Computed values

## NbP2 in C2/m, (010) surface, 4.9 Å film
DFT (r2SCAN) results
WF: 4.39 eV

## orthorhombic KAu₃Sn₃ in #59, (001) face, 9.3 Å film
PET-OMat-S (machine-learned potential) results
γ_surf: 0.43 J m⁻²

## tetragonal W₂Mo₂GeSi₇ in #99, neutral V_Mo (next to 10 Si), 48-atom cell, from the pure elements
hybrid DFT (HSE06) results
remark: doubtful: it includes the strain energy of another functional's geometry
ΔE_f: 4.65 eV

## tetragonal FeCo₃Ga₂ in #123, (110) face, 4.0 Å film
DFT (r2SCAN) results
net magnetization: 1.26 Bohr magnetons per atom

## monoclinic MgSe₂ in #12, (001) face, 9.7 Å film
DFT (r2SCAN) results
ionization potential (IP): 5.48 eV

## hexagonal TaWGe in #189, (101̄0) face, 12.2 Å film
r²SCAN+SOC results
remark: doubtful: it includes the strain energy of another functional's geometry
γ_surf: 2.52 J m⁻²

## PtCuAl3 in P3m1, (11-20) surface, 8.4 Å film
DFT (PBEsol) results
near-Fermi-level density of states (DOS, window half-width ≈ 0.2 eV): 0.288 states/eV per atom

## ordered Ba₀.₇₅Sr₀.₂₅, (001)-cut slab, about 14 Å thick ({110} on the underlying cubic axes), with La for the outermost Ba
hybrid DFT (HSE06) results
theoretical energy band gap: 0.00 eV

## tetragonal CeCoGe₃ in #107
DFT (r2SCAN) results
cell length a: 4.287 angstrom
c-axis length: 9.693 angstrom
experiment: a = 4.32, c = 9.835 Å (tetragonal BaNiSn3 type, 300 K, powder X-ray diffraction)

## hexagonal Sc₁₀Ga₃Sb₃ in #189, neutral Sbᵢ, 32-atom cell, from the pure elements
DFT (r2SCAN) results
ΔE_f: -0.81 eV

## ScRhNiZn in F-43m, Pd substituting for Ni, 1 in 8
hybrid DFT (HSE06) results
substitution energy: -1.01 eV

## monoclinic Pt₂Ni₅ in #12
MACE-MPA-0 (machine-learned potential) results
mean atomic volume: 12.4 Å3/atom